{"formula": "Ti3Be4C5", "sg": "R-3m, rhombohedral", "xc": "r2SCAN", "formation energy from the elements [eV atom⁻¹]": -0.62}
{"formula": "Be2AlAsSe2", "sg": "Cmc21, orthorhombic", "case": "temperature: 300", "xc": "Boltzmann equation in r²SCAN", "average κL (r2SCAN, 300 K) [W m-1 K-1]": 43.0, "smallest eigenvalue of the κL tensor at room temperature (r2SCAN-BTE) [W m-1 K-1]": 42.27, "r2SCAN Boltzmann-transport lattice thermal conductivity anisotropy (highest/lowest direction) at room temperature": 1.03, "r2SCAN BTE mode-averaged phonon linewidth normalized by frequency at room temperature [%]": 0.41, "Wigner coherence term as a fraction of the total lattice thermal conductivity at room temperature (r2SCAN, Boltzmann transport) [%]": 0.36}
{"formula": "Cs3InSb2", "sg": "C2/m, monoclinic", "case": "temperature: 300", "xc": "Boltzmann equation in r²SCAN+rVV10", "average lattice thermal conductivity at room temperature (r2SCAN+rVV10) [W m-1 K-1]": 0.30, "smallest eigenvalue of the κL tensor at room temperature (r2SCAN-BTE) [W m-1 K-1]": 0.17, "r2SCAN Boltzmann-transport lattice thermal conductivity anisotropy (highest/lowest direction) at room temperature": 2.59, "r2SCAN BTE mode-averaged phonon linewidth normalized by frequency at room temperature [%]": 4.44, "Wigner coherence term as a fraction of the total lattice thermal conductivity at room temperature (r2SCAN, Boltzmann transport) [%]": 34.52}
{"formula": "Sc4Zr5", "sg": "R-3m, rhombohedral", "xc": "r2SCAN", "current spin polarisation (positive for majority spin) [%]": 0.00, "min. plasma freq. over all directions [eV]": 1.33, "largest principal plasma frequency [eV]": 3.28, "ρλ product [10⁻¹⁶ Ω m²]": 19.3, "ρλ along the best axis [10⁻¹⁶ Ω m²]": 13.9, "highest ρλ among the transport axes [10⁻¹⁶ Ω m²]": 82.0}
{"formula": "InTa(CN2)F4", "sg": "I-4m2, tetragonal", "xc": "HSE06", "average volume per atom [Å³ per atom]": 24.0}
{"formula": "Ni2Rh3O8", "sg": "R-3m", "xc": "r²SCAN+U", "modulus of elasticity in shear [GPa]": 46, "modulus of elasticity in tension [GPa]": 121}
{"formula": "W2Se3S", "sg": "P63/mmc", "xc": "r²SCAN+rVV10", "E_exfol [meV/Å²]": 22.9}
{"formula": "BaCu14O8", "sg": "Pban", "xc": "r²SCAN+U", "formation energy from the elements [eV atom⁻¹]": -0.78}
{"formula": "Mg3Pd(OH)6Cl2", "sg": "C2/m", "xc": "r²SCAN+rVV10", "calculated E_gap [eV]": 2.00}
{"formula": "Ta2PdSe6", "sg": "C2/m", "xc": "r²SCAN+rVV10", "average volume per atom [Å³ per atom]": 22.3}
{"formula": "HgIn2Se4", "sg": "I-4", "xc": "r²SCAN+rVV10", "calculated lowest direct bandgap [eV]": 1.00, "experimental value": "band gap = 1.45 eV"}
{"formula": "ZnAs", "sg": "P21/c, monoclinic", "case": "temperature: 300, bands: hse06, carriers: electrons, doping: 19", "xc": "perturbation theory (r²SCAN)", "ε∞ used in AMSET": 15.2}
{"formula": "alpha-B2O3", "sg": "P3121", "xc": "strained cells' levels (r²SCAN, without spin-orbit coupling)", "deformation potential Ξ of the conduction band [eV]": 1.7}
{"formula": "In7Se2S7", "sg": "P3m1, trigonal", "xc": "r²SCAN+rVV10, from the optical spectrum", "ωp,intra [eV]": 2.17}
{"formula": "ZnGaAsS", "sg": "Pmm2", "xc": "HSE06", "calculated E_gap [eV]": 1.18}
{"formula": "Nd14Bi6O15", "sg": "Amm2", "xc": "r2SCAN", "photon-energy span of the optically clear window above the lowest-lying plasmon mode [eV]": 0.59, "width of the photon-energy range with indefinite permittivity [eV]": 1.74, "metric chroma (C*)": 37, "perceptual lightness L*": 46, "CIELAB a*": 37, "b* component in CIE L*a*b* color space": -5}
{"formula": "BaMg2BiSb (100) surface", "sg": "Pnma, orthorhombic", "xc": "r2SCAN", "E_surf [J m⁻²]": 0.60}
{"formula": "CoNi2Be3", "sg": "P-3m1, trigonal", "case": "spin-orbit: if heavy", "xc": "r2SCAN", "300 K resistivity of 8-nm-wide square nanowires from r2SCAN, corrected for spin-orbit interaction where applicable [uOhm cm]": 16.6}
{"formula": "Li2Pd3", "sg": "P63/mmc, hexagonal", "xc": "r2SCAN", "ρ [g/cm^3]": 7.93, "decomposition energy ΔEd (compound minus competing phases) [meV per atom]": 54, "cohesion energy [eV atom⁻¹]": 3.42, "density of states at the Fermi level [per eV per atom]": 0.46}
{"formula": "Mn3RhPd2", "sg": "C2/m, monoclinic", "xc": "r2SCAN", "remark": "the magnetic order is undecided", "magnetic moment [μB per atom]": 0.00}
{"formula": "Ti3AlO", "sg": "Pm-3m, cubic", "xc": "r2SCAN", "remark": "the magnetic order is undecided", "magnetic moment [μB per atom]": 0.28}
{"formula": "In2SnTe3", "sg": "P-3m1, trigonal", "xc": "r²SCAN+rVV10", "average volume per atom [Å³ per atom]": 30.5}
{"formula": "chalcopyrite BeGeP2", "case": "temperature: 300, grain: 20", "xc": "Boltzmann equation in r²SCAN+rVV10", "κl,avg (300 K, phonon BTE, r2SCAN) [W m-1 K-1]": 66.94, "smallest eigenvalue of the κL tensor at room temperature (r2SCAN-BTE) [W m-1 K-1]": 65.87, "r2SCAN Boltzmann-transport lattice thermal conductivity anisotropy (highest/lowest direction) at room temperature": 1.05, "r2SCAN BTE mode-averaged phonon linewidth normalized by frequency at room temperature [%]": 0.21, "Wigner coherence term as a fraction of the total lattice thermal conductivity at room temperature (r2SCAN, Boltzmann transport) [%]": 0.36, "average κ_lat (r2SCAN+vdW, 300 K, grain size 20 nm) [W m-1 K-1]": 6.83}
{"formula": "CsNi2P2", "sg": "I4/mmm", "xc": "r2SCAN", "bulk modulus [GPa]": 47}
{"formula": "Hf2Zr5NbN8", "sg": "Immm, orthorhombic", "xc": "r2SCAN", "formation energy from the elements [eV atom⁻¹]": -1.84}
{"formula": "RuO2F2", "sg": "Cmce", "case": "element: O, hole: whole", "xc": "r²SCAN, with a whole hole", "position of the first maximum in the first derivative of the full-core-hole O K-edge XAS spectrum [eV]": 528.7, "energy of the first absorption maximum at the oxygen K edge in the full-core-hole (FCH) approximation [eV]": 529.1, "cross-section σ at the first oxygen K-edge NEXAFS peak with a full 1s hole [Mb]": 3.165, "position of the oxygen K-edge absorption maximum in the full core-hole (FCH) approximation [eV]": 529.1}
{"formula": "Al4GeSiTe2", "sg": "Cm", "xc": "r²SCAN+rVV10", "average volume per atom [Å³ per atom]": 26.0}
{"formula": "MgInAlSnSb4 (102) surface", "sg": "I-4, tetragonal", "xc": "r2SCAN", "E_surf [J m⁻²]": 0.53}
{"formula": "NaBi3", "sg": "Pm-3m", "xc": "linear response in PBEsol", "dimensionless e-ph coupling constant": 1.67}
{"formula": "Li2RhH3", "sg": "Cmmm, orthorhombic", "xc": "r2SCAN", "ρ [g/cm^3]": 4.54, "decomposition energy ΔEd (compound minus competing phases) [meV per atom]": 77, "cohesion energy [eV atom⁻¹]": 2.97, "density of states at the Fermi level [per eV per atom]": 0.13}
{"formula": "CsCuPSe3", "sg": "P21/c, monoclinic", "case": "temperature: 300, doping: 20", "xc": "r2SCAN", "n-type Nv*K* at room temperature and a carrier density of 10²⁰ cm⁻³": 1.6, "n-type PF_best/PF_worst at room temperature and the optimal doping for the best axis": 2.0, "Nv*K* for holes (p = 10²⁰ cm⁻³, T = 300 K)": 0.8, "peak σS² along the most favourable axis relative to σS² along the least favourable axis at equal p-type doping (300 K)": 3.6}
{"formula": "BeAl2SiN4", "sg": "I-42m, tetragonal", "xc": "HSE06", "formation energy from the elements [eV atom⁻¹]": -1.36}